First-principles data

We ran optB86b-vdW on Ti3Co3GeSi2 [P-62m] and found that its formation energy per atom is -0.72 eV per atom.
We ran GGA-PBEsol on bcc Sb and found that its volume is 25.9 Å³ per atom. When Sb (R-3m) is measured, the volume is 29.96 Å³/atom (4 K, diffraction).
We ran DFT-LDA on SnCdSeTe [Pm] and found that its bulk elastic modulus is 45 GPa.
When Pb2ZrNbO6 [P4/mmm] is calculated with GGA-PBEsol (remark: doubtful: it includes the strain energy of another functional's geometry), the formation energy per atom is -2.42 eV per atom.
When wurtzite GaAs is calculated with GGA-PBE, the formation energy per atom is -0.34 eV per atom. Measurements on GaAs (F-43m) find a formation enthalpy of -71 kJ/mol (298 K).
We ran GGA-PBEsol on stannite Cu2CdSiTe4 [I-42m] (+2.4% [110] uniaxial strain) and found that its calculated Eg is 0.22 eV.
We ran MACE-MPA-0 (machine-learned potential) on a free-standing 2D crystal of CrOCl (remark: without LO-TO splitting) and found that its highest Γ-point phonon frequency is 504 cm⁻¹.
When RbAlH4 [I-4m2] is calculated with B3LYP, the calculated Eg^dir is 5.866 eV.
We ran PBE+D3(BJ) on BiSbTe3 [R3m] (R3m order with 50% unlike pairs) and found that its configurational energy (P21/m ordering taken as zero) is 0.419 meV/atom.
We ran r2SCAN meta-GGA on Sn2CGe [P-4m2] and found that its density of states within about 0.2 eV of the Fermi energy is 0.094 states/eV per atom, its shear modulus (VRH average) is 46.66 GPa, its Hill-averaged Young's modulus is 117.2 GPa, its second-order elastic constant C11 is 142.4 GPa, its second-order elastic constant C12 is 41.60 GPa and its second-order elastic constant C13 is 55.83 GPa.
We ran GGA-PBEsol on C40 TaSi2 [P6422] (uniaxial ε_[1-100] = +3%, ε⊥ = 0) and found that its density of states within about 0.2 eV of the Fermi energy is 0.358 states/eV per atom, its strain energy per atom is 14.35 meV/atom and its uniaxial stress (tension positive) is 10.24 GPa.
We ran PBE+D3 on MgSnZn2O4 [P-42m] (uniaxial ε_[001] = +1.6%, ε⊥ = 0) (remark: doubtful) and found that its harmonic mean of the directional hole effective masses is 1.709 mₑ.
We ran PBE+U on Cs2CuMn3F12 [R-3m] and found that its largest on-site spin moment is 4.150 μB.
When SrTiPt2Ga2 [Imm2] is calculated with DFT-LDA, the density of states within about 0.2 eV of the Fermi energy is 0.693 states/eV per atom.
When CoZnO2 [R-3m] (input structure in space group R-3m) is calculated with rigid-ion Morse (force field) (remark: not the ground state), the relative total energy (P3m1 phase taken as zero) is -66.45 meV/atom.
When CdHg2ZnTe4 [Pmm2] is calculated with GGA-PBE, the min. optical phonon freq. at Γ (imag. as negative) is 22.91 cm⁻¹.